DFT results

Within DFT-r2SCAN, BaPdSnSi2 [I4mm, no. 107] (+1.5% shear strain between [001] and [110]) (remark: without LO-TO splitting) is found to have a highest-frequency Γ mode without LO–TO splitting of 279 cm⁻¹.

Within DFT-r2SCAN, BaSi2 [P6/mmm, no. 191] (+0.5% uniaxial strain along [11-20]) (remark: without LO-TO splitting) is found to have a highest-frequency Γ mode without LO–TO splitting of 428 cm⁻¹. Measurements on BaSi2 (orthorhombic, Pnma) find a highest zone-centre phonon of 486 cm⁻¹ (film, Raman microscopy).

Within DFT-r2SCAN, NbMo2Al9 [Fmmm] (remark: without LO-TO splitting) is found to have a highest-frequency Γ mode without LO–TO splitting of 408 cm⁻¹.

In4GaAs3Sb2 [R3m, no. 160] was studied in DFT-r2SCAN (remark: without LO-TO splitting), where its highest-frequency Γ mode without LO–TO splitting equals 222 cm⁻¹.